DFT results

According to PET-OMAD-S (machine-learned potential), ZrNb5C4 (P3m1) has a formation energy of -0.5 eV per atom.
According to MACE-MPA-0 (machine-learned potential), Ba3Si4 (Immm) has a formation energy of -0.4 eV per atom. In experiments on Ba3Si4 (P42/mnm), the formation enthalpy is -354.9 kJ/mol, or -0.5255 eV/atom (powder, Knudsen effusion vapour pressures).
According to DFT (r2SCAN), CsMg2Hg2As3 (Pmmm) has a formation energy of -0.5 eV per atom.
At the SevenNet-l3i5 (machine-learned potential) level, AlSbO4 (Cmcm) shows a formation energy of -1.8 eV per atom.
At the DFT (LDA) level, Ca2Au4GaGe3 (P-4m2) (remark: doubtful: it includes the strain energy of another functional's geometry) shows a formation energy of -0.6 eV per atom.
According to PET-MAD-S 1.6 (machine-learned potential), Na3AsS4 (I-43m) has a formation energy of -0.9 eV per atom.
At the AM05 level, KSrBi (P4/nmm) shows a formation energy of -0.7 eV per atom.
According to r²SCAN+SOC, BaSrCd2 (R3m) has a formation energy of -0.3 eV per atom.
According to MACE-MPA-0 (machine-learned potential), Hf2TiSiO8 (P2/m) has a formation energy of -3.2 eV per atom.
At the DFT (LDA) level, RbIrF6 (R-3m) (remark: doubtful: it includes the strain energy of another functional's geometry) shows a formation energy of -2.1 eV per atom.
According to PET-OMat-S (machine-learned potential), YNi2Ga (P6_3/mmc) has a formation energy of -0.6 eV per atom.
At the PET-OMat-S (machine-learned potential) level, Hf4MoIr3 (I4/mmm) shows a formation energy of -0.8 eV per atom.
At the PET-OMat-S (machine-learned potential) level, NbRh4Al (F-43m) shows a formation energy of -0.2 eV per atom.
According to BEEF-vdW, WRu8 (I4/mmm) has a formation energy of 0.1 eV per atom.
According to hybrid DFT (HSE06), BiScO3 (Pcca) has a formation energy of -2.4 eV per atom.
At the PET-MAD-S 1.6 (machine-learned potential) level, TiNbRu3Al3 (Pmm2) shows a formation energy of -0.5 eV per atom.